| Compound | Symmetry | Case | measured | Theory | Remark | Cell volume per atom [Å^3/atom] |
|---|---|---|---|---|---|---|
| MgY2Rh2 | Immm | at 1.5 GPa | - | r2SCAN | - | 20.5 |
| AuAg3 | No. 139 | (001)-plane biaxial strain: -2% | - | PBEsol | - | 16.5 |
| inverse perovskite Sr3PbO | - | - | volume = 27.32 Å³/atom (diffraction) | HSE06 | - | 27.6 |
| TaNi2Cu | No. 47 | - | - | PBEsol | - | 12.4 |
| wurtzite CdS | P63mc | at 1.5 GPa | CdS (P63mc) at ambient pressure: volume = 25.12 Å³/atom (diffraction) | PET-OMat-S (machine-learned potential) | - | 25.5 |
| Be2Mg2Se3Te | No. 160 | - | - | LDA | - | 22.2 |
| CaFe2Si2 | Fmmm | - | - | PET-OMat-S (machine-learned potential) | doubtful: it relaxed to a cell whose proportions differ from the given one's by over 8% | 15.4 |
| Pt2CuGa2 | No. 164 | - | - | r2SCAN | - | 15.8 |
| HgGa2SnAs4 | No. 121 | - | - | r2SCAN | - | 25.5 |
| Ti2W | No. 12 | - | - | r2SCAN | - | 16.6 |
| Ga3AlSb3As | No. 6 | - | - | PET-OMat-S (machine-learned potential) | - | 28.5 |
| Fe6AlGaSi4 | No. 139 | uniaxially strained by +3% along [001] | - | HSEsol | - | 10.4 |
| YNiSi2 | No. 38 | - | - | vdW-DF3-opt1 | - | 18.7 |
| BaInAlGe2 | P3m1 | - | - | r2SCAN | - | 26.8 |
| La6IrO12 | No. 148 | uniaxially strained by +1.6% along [0001] | - | r²SCAN+D3(BJ)-ATM | - | 16.0 |
| Ta5Cu | No. 10 | - | - | r2SCAN | - | 17.1 |
| RbBiS2 | No. 160 | - | - | PET-OMat-S (machine-learned potential) | - | 29.5 |
| Ag2ZnSiO4 | No. 82 | - | Ag2ZnSiO4 (Pc): volume = 12.98 Å³/atom (diffraction) | HSEsol | - | 12.6 |
| Nb6PdRh | No. 200 | - | - | PET-OMAD-S (machine-learned potential) | - | 16.8 |
| RbCdIrBr4Cl2 | No. 5 | (100)-plane biaxial strain: +2.4% | - | r2SCAN | - | 33.7 |
| LaIr2Al2B | No. 123 | - | - | PBEsol | - | 16.5 |
| Ba3SrHf2Se8 | C2 | - | - | MACE-MPA-0 (machine-learned potential) | - | 34.2 |
| TaNi2Al | No. 123 | - | - | HSE06 | - | 12.8 |
| LaAgMg3In2 | No. 115 | - | - | r²SCAN+SOC | - | 25.1 |